orthorhombic CsLuCdSe3 (space group Cmcm, No. 63)
functional: HSE06
calculated band gap: 3.08 eV

hexagonal SrPdSb (space group P63/mmc, No. 194)
functional: r²SCAN
phonon-limited resistivity at 300 K along the best direction in r2SCAN: 22.25 μΩ cm
ratio of the highest to the lowest resistivity by direction in r2SCAN: 15.83
phonon-limited resistivity at 77 K by Ziman's formula in r2SCAN: 6.93 μΩ cm
rise of the phonon-limited resistivity with temperature at 300 K in r2SCAN: 0.34 % per K
Drude lifetime of the electrons at 300 K in r2SCAN: 7.4 fs
plasma energy in r2SCAN: 4.51 eV

Cs3K2ThP3 (space group C2/m)
functional: r2SCAN+rVV10
volume: 40.4 Å³ per atom

monoclinic CsVB2O6 (space group Cc, No. 9)
functional: r²SCAN
volume: 14.5 Å³ per atom

Sr2Mg3PtZn4 (space group P4mm)
functional: PBEsol
energy of formation: -0.29 eV per atom

monoclinic Sb3AsO6 (space group P21, No. 4)
functional: r2SCAN+rVV10
volume: 16.7 Å³ per atom

monoclinic SrCaI2Br2 (space group C2/m, No. 12)
functional: HSE06
calculated least direct gap: 5.07 eV

orthorhombic Zr3Nb5Se (space group Cmcm, No. 63)
functional: r²SCAN
net moment: 0.00 μB per atom

LuInF6 (space group R-3)
functional: HSE06, on the structure from r2SCAN, of the electrons alone, at long wavelengths
refractive index in HSE06: 1.408
birefringence in HSE06: 0.006

orthorhombic Ba3TiNb2O10 (space group Cmcm, No. 63)
functional: r²SCAN
electronic permittivity: 5.10
lowest optical vibration: -215 cm⁻¹
highest vibration at Γ, with the longitudinal shift: 825 cm⁻¹

hexagonal CsLuI3 (space group P63/mmc, No. 194)
functional: r2SCAN+rVV10
least plasma energy over polarisations: 1.22 eV
share of sunlight that a flat surface absorbs: 80 %

NiP8 (space group C2/m)
functional: r2SCAN+rVV10
energy of formation: -0.09 eV per atom

hexagonal LuZnSi (space group P-6m2, No. 187)
functional: r²SCAN
net moment: 0.00 μB per atom

triclinic BaP8 (space group P-1, No. 2)
functional: perturbation theory (r2SCAN)
electronic permittivity, as AMSET was given it: 9.9

orthorhombic PdP2O6 (space group Pmna, No. 53)
functional: r²SCAN
net moment: 0.00 μB per atom

rock-salt TaN, compare: structure
functional: RPBE against the same structure
energy in RPBE above the lower structure in its try's report: 351 meV per atom

orthorhombic AlSiP3 (space group Pnma, No. 62)
functional: r²SCAN
volume: 17.8 Å³ per atom
experiment: volume = 17.61 Å³/atom (diffraction)

Sr2Ga2I (space group P63/mmc)
functional: r2SCAN+rVV10
density: 4.85 g/cm³
energy above competing phases: -64 meV/atom
cohesive energy: 3.32 eV/atom
states at Fermi level: 0.26 per eV per atom

tetragonal CdSiSe2S (space group P42/mnm, No. 136)
functional: r²SCAN
calculated Kane energy of the transition across the least direct gap: 0.00 eV

rhombohedral Li3Cu3P2 (space group R3m, No. 160)
functional: PBE
net moment: 0.00 μB per atom

tetragonal SrLaNi3As3O (space group P4/nmm, No. 129)
functional: PBEsol
volume: 17.0 Å³ per atom

elpasolite Cs2NaYF6 (space group Fm-3m, No. 225)
functional: HSE06
remark: without LO-TO splitting
top optical phonon: 463 cm⁻¹
experiment: highest zone-centre phonon = 468 cm⁻¹

PbO (space group Ibam)
functional: r2SCAN+rVV10
density: 9.58 g/cm³
cohesive energy: 4.24 eV/atom
experiment: PbO (phase not stated): density = 9.35 g/cm³; PbO (red, P4/nmm): cohesive energy = 3.4214 eV per atom (0 K)

rhombohedral Bi2In2P2Se3 (space group R3m, No. 160)
functional: rev-vdW-DF2
density: 6.18 g/cm³